1. ScNbInC (P63mc): SevenNet-0 (machine-learned potential) K0 121 GPa
2. Ni4SiGe3 (P2_1/m): PET-OMat-S (machine-learned potential) K0 140 GPa
3. Zr4PtPd3Si3Ge (Pm): PET-OMat-S (machine-learned potential) K0 159 GPa
4. In3PSb2 (Imm2): SevenNet-0 (machine-learned potential) K0 39 GPa
5. tantalum vanadium boride TaVB4 (Immm): PET-OMAD-S (machine-learned potential) K0 259 GPa
6. MgSiO3 (magnesium metasilicate) (C2/m): rigid-ion Morse (force field) K0 145 GPa [expt.: MgSiO3 (perovskite, Pnma): bulk modulus = 261 GPa (powder, 300 K, Birch-Murnaghan fit to XRD P-V-T data)]
7. Si5GeSn4 (R3m): PET-OMat-S (machine-learned potential) K0 55 GPa
8. AlGa2BN4 (Amm2): PET-MAD-S 1.6+D3(BJ) (machine-learned potential) (remark: doubtful: the cell is unstable against strain in DFT) K0 224 GPa
9. AgCuSn (I4/mmm): GGA-PBEsol K0 90 GPa
10. tungsten hafnium sulfide WHfS4 (Imma): PET-OMAD-S (machine-learned potential) K0 60 GPa
11. gold gallium telluride AuGaTe2 (P3m1): PET-OMat-S (machine-learned potential) K0 41 GPa
12. Al10Ga2C3 (C2): SevenNet-l3i5 (machine-learned potential) K0 53 GPa
13. zinc tin telluride ZnSnTe2 (P4/mmm): vdW-DF K0 37 GPa
14. SnSi6C7 (R3m): PET-OMat-S (machine-learned potential) K0 186 GPa
15. Mg3ZnS2O2 (Cmmm): SevenNet-0 (machine-learned potential) K0 99 GPa
16. SnGeSi4N8 (Pm): GGA-PBEsol K0 190 GPa
17. hafnium titanium germanide HfTiGe2 (Pmma): MACE-MPA-0 (machine-learned potential) (remark: doubtful) K0 129 GPa
18. Zn4TeSSe2 (Cm): GGA-PBEsol K0 63 GPa
19. TaSnS2Se2 (P3m1): rev-vdW-DF2 K0 39 GPa
20. Hf6Al2CN (C2/m): PET-OMAD-S (machine-learned potential) K0 134 GPa
21. magnesium cadmium zinc selenide MgCd2Zn3Se6 (P31m): PET-OMat-S (machine-learned potential) K0 49 GPa
22. B3PN2 (Cmc2_1): MACE-MPA-0 (machine-learned potential) K0 199 GPa
23. Ti2Cr6CN3 (C2): MACE-MPA-0 (machine-learned potential) K0 164 GPa
24. Al2Ga2P3As (Amm2): PET-OMat-S (machine-learned potential) K0 75 GPa
25. SnCSi10 (Cm): PET-MAD-S 1.6 (machine-learned potential) K0 91 GPa
26. tungsten molybdenum nitride WMoN2 (P6_3/mmc): PET-OMat-S (machine-learned potential) K0 378 GPa
27. CoCu (P-3m1): EAM (force field) K0 145 GPa
28. In2Ga3As2N3 (C2): GGA-PBEsol K0 109 GPa
29. Al6Sb5P (Cm): MACE-MPA-0+D3(BJ) (machine-learned potential) K0 63 GPa
30. indium aluminum gallium arsenide In9AlGa2As12 (Cm): MACE-MPA-0 (machine-learned potential) K0 54 GPa
31. indium gallium aluminum antimonide In5Ga2AlSb8 (Amm2): GGA-PBE K0 40 GPa
32. zincblende SiGe: PET-MAD-S 1.6 (machine-learned potential) K0 78 GPa